DFT results

trigonal Ta2NbRh9 (P-3m1) / PET-OMat-S (machine-learned potential) (remark: without LO-TO splitting) / highest phonon wavenumber at q = 0 (without LO–TO splitting) 241 cm^-1
stannite-type Cu2ZnGeTe4, -3% uniaxial strain along [110] / DFT-PBEsol / energy difference ΔE with respect to the unstrained lattice 5.002 meV atom⁻¹ / axial stress under uniaxial loading (tensile positive) -2.033 GPa
CsPbInCl6 (P312), -2.4% uniaxial strain along [11-20], other dimensions held / r2SCAN+rVV10 / energy difference ΔE with respect to the unstrained lattice 1.678 meV atom⁻¹ / axial stress under uniaxial loading (tensile positive) -0.627 GPa
trigonal CdZn2SeTe2 (P3m1) / DFT-r2SCAN / minimum optical phonon frequency ω_min at the Γ point (imaginary modes negative) 30.73 cm^-1 / average lattice thermal conductivity at 300 K 3.898 W/(m K) / lattice thermal conductivity perpendicular to the c axis at 300 K 4.034 W/(m K) / mean phonon thermal conductivity κph at 300 K, excluding phonon-isotope scattering 3.969 W/(m K)
tetragonal WMnCoGa (I4/mmm) / DFT-r2SCAN / mean atomic volume 12.4 Å3/atom
monoclinic MnCoNi3 (Cm) / r2SCAN+rVV10 / D(E) averaged from about 0.4 eV below to about 0.4 eV above EF 0.934 states/eV per atom / DOS spin polarization near EF -64.36 % / largest atomic spin magnetic moment 3.498 μB
tetragonal YRh2NiB (P4/mmm), +2% uniaxial strain along [100], other dimensions held / LAK / D(E) averaged from about 0.2 eV below to about 0.2 eV above EF 0.063 states/eV per atom
rhombohedral CaHgI2 (R-3m), +1.5% biaxial strain in the (11-20) plane / mBJ / calculated minimum direct band gap 3.142 eV
monoclinic YPb2SbO6 (C2/m) / SevenNet-0 (machine-learned potential) / mean atomic volume 14.8 Å3/atom; vs lab value: YPb2SbO6 (C2/c): volume = 14.33 Å³/atom (300 K, diffraction)
monoclinic Lu3BiSb2O6 (C2/m) / optB86b-vdW (remark: doubtful: the k-mesh, or the interpolation on it, may be too coarse) / D(E) averaged from about 0.4 eV below to about 0.4 eV above EF 0.180 states/eV per atom
rhombohedral LaZnPO (R-3m), -4.5% uniaxial strain along [11-20] / mTASK / calculated energy band gap 1.85 eV; vs lab value: unstrained LaZnPO (phase not stated): optical gap = 1.7 eV (direct allowed; weak absorption tail below 3 eV, assigned with bulk data and calculations, optical absorption)
tetragonal AgCa2GaSe4 (I-42m) / DFT-r2SCAN / density 3.972 g/cm³ / nearest-neighbor distance averaged over all atoms 2.561 Å / lattice parameter along the a axis 6.283 Å / unit cell dimension c 12.15 Å / average distance from the Ca site to its 4 nearest neighbors 2.814 Å